1. Na₄Se₃S [#156]: DFT-r2SCAN energy of formation -1.00 eV/atom
2. FeNi₄ [#71], +1.5% biaxial strain in the (100) plane: DFT-HSE06 calculated band gap 0.00 eV
3. Y2Ir2In [Immm]: r2SCAN+D3(BJ) density of states within about 0.2 eV of the Fermi level 0.627 states/eV per atom
4. K₅NCl₂ [#166]: PET-MAD-S 1.6 (machine-learned potential) lowest optical phonon at the zone centre (negative if imaginary) 59.29 cm⁻¹
5. SnGeBi₂Te₅ [#160]: r2SCAN+rVV10 calculated band gap 0.35 eV
6. WAlO₄ [#12], +2% biaxial strain in the (001) plane: DFT-HSE06 calculated band gap 2.27 eV
7. Ag₃Al [#166]: DFT-HSE06 (remark: doubtful) density of states within about 0.2 eV of the Fermi level 0.251 states/eV per atom, mean Fermi velocity 9.926 10⁵ m/s
8. Ba₄AsSe₂Cl [#10]: PET-MAD-S 1.6+D3(BJ) (machine-learned potential) energy of formation -2.24 eV/atom
9. Sr₂PtO₄ [#65], on the lattice of Ca2PtO4: DFT-r2SCAN mean distance to the nearest neighbour 2.126 Å, mean distance from the Sr site to its 6 nearest neighbours 2.353 Å
10. Y₂Ag₂TeSSe₂ [#8]: DFT-r2SCAN density 5.862 g/cm³, mean distance to the nearest neighbour 2.716 Å, lattice constant a 9.748 Å, lattice constant b 9.565 Å, lattice constant c 4.322 Å, β of the conventional cell 91.61 °
11. SrMgAgSn₂ [#119], +3% uniaxial strain along [001], other dimensions held: OFR2 density of states within about 0.2 eV of the Fermi level 0.225 states/eV per atom, energy relative to the unstrained cell 6.753 meV/atom, uniaxial stress, positive in tension 2.839 GPa
12. SrAg₂GaGe [#44]: DFT-PBEsol elastic Debye temperature 222.3 K
13. tetragonal barium molybdate, +1.5% biaxial strain in the (001) plane: DFT-r2SCAN calculated smallest direct gap 4.472 eV; vs experiment: unstrained BaMoO4 (I41/a): band gap 4.43 eV (Urbach fit of absorption edge)
14. KRb₃Ag₂Sb₂ [#6]: r2SCAN+D4 mean electronic relative permittivity 6.149, long-wavelength refractive index (mean over directions) 2.480
15. NbWCN [Pmn21]: DFT-HSE06 (remark: doubtful: it includes the strain energy of another functional's geometry) energy of formation -0.66 eV/atom
16. NaTiSe₂ [#119]: DFT-PBEsol net moment 0.24 μB/atom